First-principles data

wurtzite BP, +2% uniaxial strain along [0001]; RPBE; calculated E_gap: 1.23 eV; vs expt.: unstrained BP (F-43m): band gap 2.0 eV (300 K)
In2BP3 in I-4m2; PBE0@PBE; calculated E_gap: 1.74 eV
ScAuO₂ in P6₃/mmc; hybrid DFT (HSE06); calculated E_gap: 2.99 eV
c-BN, at 4 GPa; HSE06@PBE; calculated E_gap: 5.87 eV; vs expt.: BN (zincblende, F-43m) at ambient pressure: band gap 6.4 eV (300 K, indirect)
MgGeN₂ in P3m1, +3% biaxial strain in the (0001) plane, other dimensions held; DFT (PBEsol); calculated E_gap: 0.00 eV; vs expt.: MgGeN2 (Pna21): band gap 4.28 eV (film, optical transmittance)
ordered In₀.₅Ga₀.₅N in R3̄m, +2% uniaxial strain along [0001]; DFT (PBE); calculated E_gap: 0.52 eV; vs expt.: In0.5Ga0.5N (alloy, wurtzite, P63mc): band gap 1.75 eV (film, 295 K, optical absorption)
rock-salt NaCl; DFT (PBE); calculated E_gap: 4.98 eV; vs expt.: band gap 8.97 eV
berndtite (SnS₂) in P3̄m1; GW (G0W0 from PBE) (remark: doubtful: the step to a band edge, which was taken from another method's bands, may not hold here); calculated E_gap: 1.94 eV; vs expt.: band gap 2.1 eV (n-type)
α-Zr₂N₂S, +3% biaxial strain in the (0001) plane; DFT (r2SCAN); calculated E_gap: 0.95 eV; vs expt.: Zr2N2S (P63/mmc): optical gap 2.9 eV (film, nanostructure, 99 nm, ellipsometry)
Al3P2Sb in P3m1, on the lattice of Al3P2As; DFT-LDA; calculated E_gap: 0.00 eV
BaSe in Fm3̄m, on the lattice of BaS; PBE0@PBE; calculated E_gap: 3.18 eV; vs expt.: unstrained BaSe (NaCl type, Fm-3m): band gap 3.42 eV (single crystal, 2 K, indirect, X conduction band to Gamma valence band)
zinc-blende Si₀.₅Ge₀.₅ in F4̄3m, +1% biaxial strain in the (001) plane; DFT (PBE); calculated E_gap: 0.39 eV; vs expt.: Si0.5Ge0.5 (alloy, amorphous): optical gap 1.43 eV (film, hydrogenated a-Si,Ge:H, about 50 at.% Ge, magnetron sputtered, Tauc plot)
Ga₃N₂As in P3m1; r2SCAN+rVV10; calculated E_gap: 0.00 eV
zinc-blende AlAs in F4̄3m, -3% uniaxial strain along [111], other dimensions held; DFT-LDA; calculated E_gap: 1.24 eV; vs expt.: unstrained AlAs (zincblende, F-43m): band gap 2.13 eV (300 K)
ordered Cs₀.₇₅Li₀.₂₅F in Pm3̄m; HSE06@PBE; calculated E_gap: 6.19 eV
ordered Ga₀.₅Al₀.₅Sb in P4̄m2, at 6 GPa; GW (G0W0 from PBEsol); calculated E_gap: 1.12 eV
B1 RbBr; DFT (PBE); calculated E_gap: 4.19 eV; vs expt.: band gap 7.7 eV (single crystal)
antifluorite Rb2S in Fm-3m, +0.75% uniaxial strain along [001]; DFT (PBE); calculated E_gap: 2.00 eV
zinc-blende CdS; DFT (PBE); calculated E_gap: 1.14 eV; vs expt.: band gap 2.4 eV (zincblende, 300 K, direct)
IrSe₂ in P4₂/mnm; MS2; calculated E_gap: 0.00 eV; vs expt.: IrSe2 (orthorhombic, Pnma): optical gap 1.0 eV (polycrystal, p-type, approximate value)
NaInS₂ in R3̄m; DFT-LDA; calculated E_gap: 1.70 eV; vs expt.: band gap 2.3 eV
ordered NiGe₀.₂₅Si₀.₇₅ in R3; DFT (PBEsol); calculated E_gap: 0.00 eV
antifluorite Li₂O; HSE06@PBE; calculated E_gap: 6.68 eV; vs expt.: band gap 8.0 eV
In2GaN3 in Immm; DFT (r2SCAN); calculated E_gap: 0.75 eV
TiMo in Pm3̄m, on the lattice of TiRu; DFT (r2SCAN); calculated E_gap: 0.00 eV
LiNCO in R3m; PBE0@PBE; calculated E_gap: 7.05 eV
ScAlN2 in R3m, +0.8% uniaxial strain along [1-100]; DFT (PBEsol); calculated E_gap: 2.88 eV
half-Heusler HfNiSn in F4̄3m, +2.4% biaxial strain in the (001) plane; GW (G0W0 from PBE); calculated E_gap: 0.77 eV; vs expt.: HfNiSn (F-43m): band gap 0.49 eV (roughly, above 200 K, from the activation of conduction, on a single crystal)
zinc-blende CdTe in F4̄3m; PBE0; calculated E_gap: 2.14 eV; vs expt.: band gap 1.45 eV (298 K)
ordered Sn₀.₅Ge₀.₂₅Si₀.₂₅ in P4̄m2, +3.6% biaxial strain in the (001) plane; LAK (remark: doubtful: so small a gap may close between the k-points); calculated E_gap: 0.04 eV
ordered Mg₀.₅Zn₀.₅Se in P3m1; DFT (PBEsol); calculated E_gap: 1.57 eV
cubic diamond (C); DFT-LDA; calculated E_gap: 4.23 eV; vs expt.: band gap 5.47 eV (diamond, undoped)